DFT results

As measured, Co (P63/mmc) has an ordered moment of 1.71 μB (powder, for Co).
Task: estimate the r2SCAN+rVV10 result for hcp cobalt.
Answer: spin magnetic moment of Co 1.88 Bohr magnetons

Q: What does r2SCAN+D4 give for spinel CoCr2O4 (Fd-3m)?
A: The spin magnetic moment of Co is 2.38 Bohr magnetons and the spin magnetic moment of Cr is 2.41 Bohr magnetons.

In the lab, CoBr2 (P-3m1) shows an ordered moment of 2.8 μB (for Co, neutron diffraction).
Q: What does HSE06+D3 give for CdI2-type cobalt(II) bromide (remark: D3 may have made this false)?
A: The spin magnetic moment of Co is 2.67 Bohr magnetons.

In the lab, KCoF3 (Pm-3m) shows an ordered moment of 3.33 μB (powder, for Co, neutron diffraction).
Task: estimate the B3LYP result for perovskite KCoF3 (Pm-3m).
Answer: spin magnetic moment of Co 2.63 Bohr magnetons

As measured, FeCo2Si (Fm-3m) has an ordered moment of 1.2 μB (L2_1 full Heusler, for Co, 300 K, XMCD at L2) and an ordered moment of 2.6 μB (L2_1 full Heusler, for Fe, 300 K, XMCD at L2).
Task: estimate the PBEsol result for full-Heusler FeCo2Si.
Answer: spin magnetic moment of Co 1.31 Bohr magnetons and spin magnetic moment of Fe 2.68 Bohr magnetons

Experiment gives Pt3Co (Pm-3m) an ordered moment of 1.64 μB (for Co, polarized neutron diffraction) and an ordered moment of 0.26 μB (L1_2 ordered, for Pt, bulk, chemically ordered, polarized neutron scattering).
Task: estimate the r2SCANh result for L12-ordered Pt3Co.
Answer: spin magnetic moment of Co 2.43 Bohr magnetons and spin magnetic moment of Pt 0.35 Bohr magnetons

In experiments on Co3O4 (Fd-3m), the ordered moment is 3.25 μB (for Co, 4.2 K, Co2+ site).
Q: What does BEEF-vdW give for cubic cobalt(II,III) oxide?
A: The spin magnetic moment of Co is 2.23 Bohr magnetons.

Task: estimate the optB88-vdW result for B20 CoSi (P213).
Answer: spin magnetic moment of Co 0.00 Bohr magnetons